Calculated properties

## PbSiC (Imm2)
rMS-RPBEl results
computed band gap: 0.00 eV

## barium sulfide BaS2 (Immm), +2.4% isotropic strain within the (010) plane
HSE06 hybrid DFT results
computed band gap: 2.08 eV
experimental value: BaS2 (C2/c): band gap = 2.72 eV (nanostructure, diffuse reflectance)

## zinc zirconium nitride Zn2ZrN2 (P-3m1), using the Mg2ZrN2 cell parameters
HSE06 hybrid DFT results
computed band gap: 0.00 eV

## Cd2AlPO2 (Cmc2_1)
DD-r²SCANH results
computed band gap: 1.85 eV

## AlBSb2 (P-4m2)
r²SCAN0 results
computed band gap: 1.49 eV

## KC2N2Br (C2/m)
M08-HX results
computed band gap: 8.43 eV

## bismuth fluoride BiF3 (Cmcm)
GW (G0W0 from HSE06) results
computed band gap: 7.65 eV

## ordered Mg0.5Zn0.5O (Cmmm), under biaxial strain of +1.5% in the (001) plane, other dimensions fixed
HSE06 hybrid DFT results
computed band gap: 3.69 eV
experimental value: Mg0.5Zn0.5O (alloy): band gap = 4.5 eV (film)